Calculated properties

Compound & Space group & System & experiment & Theory & Remark & Volume [Å³/atom] \\
\hline
TiSTe & R-3m & - & - & r²SCAN+D3(BJ) & - & 23.5 \\
Cs$_2$ScO$_6$Cl & No. 225 & - & - & r²SCAN & - & 13.3 \\
Zr4PdZn & P4/mmm & - & - & r²SCAN & - & 20.1 \\
Ce$_3$YO & No. 221 & at 0.5 gigapascals & - & r²SCAN & - & 24.0 \\
AlPO$_2$S$_2$ & No. 1 & - & - & HSE06 & - & 19.6 \\
AgCN & P6mm & - & - & optB86b-vdW & doubtful: it relaxed to a cell whose proportions differ from the given one's by over 8% & 17.2 \\
ZrTaGe2Si2 & C2/m, #12 & - & - & PBEsol & - & 16.2 \\
RbK2I3 & P-3m1, #164 & - & - & optB88-vdW & - & 45.1 \\
Hf2AgCu & P4mm & - & - & PET-MAD-S 1.6 (machine-learned potential) & - & 18.0 \\
Na$_2$TlNbO$_4$ & No. 121 & - & - & HSE06 & - & 17.0 \\
Sc2GeSi2 & P4/mbm & - & - & MACE-MPA-0 (machine-learned potential) & - & 18.0 \\
ordered AlAs$_{0.2}$Sb$_{0.8}$ & No. 160 & at 1 gigapascals & - & r²SCAN & - & 27.7 \\
ordered MgS$_{0.2}$Te$_{0.8}$ & No. 82 & - & - & PET-MAD-S 1.6 (machine-learned potential) & - & 31.1 \\
ordered Sn$_{0.125}$Si$_{0.375}$Ge$_{0.5}$ & No. 156 & at 1 gigapascals & - & CHGNet 0.3.0 (machine-learned potential) & - & 23.3 \\
Li$_2$BaI$_4$ & No. 12 & - & - & PBEsol & doubtful: two programs disagree under PBEsol & 39.7 \\
C$_3$Si & No. 51 & - & - & SevenNet-l3i5 (machine-learned potential) & doubtful: it relaxed to a cell whose proportions differ from the given one's by over 8% & 8.0 \\
RbTaF6 & Fm-3m & - & - & PBEsol & - & 26.1 \\
MgHg$_2$Zn$_3$Te$_6$ & No. 156 & - & - & HSE06 & - & 31.9 \\
dolomite (CaMgC$_2$O$_6$) & - & [0001] axis strained uniaxially by +1.5% & unstrained CaMgC2O6 (R-3): volume 10.67 Å³/atom (297 K, diffraction) & PBEsol & - & 10.7 \\
CoSn4 & Ccce & - & - & PBEsol & - & 21.6 \\
Co$_3$Zn & No. 123 & - & - & PBEsol & - & 11.0 \\
ordered WGe$_{0.25}$Si$_{1.75}$ & No. 25 & - & - & PBEsol & - & 13.5 \\
Rb$_4$HClBr$_2$ & No. 10 & [001] axis strained uniaxially by -2% & - & CHGNet 0.3.0+D3(BJ) (machine-learned potential) & - & 36.6 \\
KRb3Mg4Bi4 & I4mm, #107 & - & - & HSE06 & - & 35.6 \\